Calculated properties

SevenNet-0 (machine-learned potential) gives NaBiZr2O6 [R3] an elastic constant C44 of 52.24 GPa, a Poisson's ratio (Hill average) of 0.268, a longitudinal speed of sound in a polycrystal of 5.311 km/s, a transverse speed of sound in a polycrystal of 2.990 km/s and an elastic Debye temperature of 409.4 K.
r²SCAN-L gives trigonal In3Ga3P4As2 [No. 156] an electron effective mass of 0.14 m_e.
r²SCAN gives trigonal Cd2HgZn3S6 [No. 156] a calculated band gap of 1.28 eV.
GGA-PBEsol predicts that rhombohedral CsSbCl6 [No. 148] has a formation energy of -1.15 eV/atom.
HSE gives wurtzite BeO a calculated band gap of 9.53 eV. As measured, it has a band gap of 10.5 eV.
SevenNet-0 (machine-learned potential) gives rhombohedral MnCo4Ga3 [No. 166] (remark: without LO-TO splitting) a highest zone-center phonon of 223 cm-1.
HSE06+D3(BJ) predicts that trigonal Hf2ZrPbSe8 [No. 156] has a formation energy of -1.15 eV/atom.
PBEsol+D3 predicts that cinnabar (HgS) ((11-20)-plane biaxial strain: -1.6%) (remark: without LO-TO splitting) has a highest zone-center phonon of 318 cm-1. In the lab, unstrained HgS (P3121) shows a highest zone-centre phonon of 342 cm⁻¹ (Raman and infrared spectroscopy).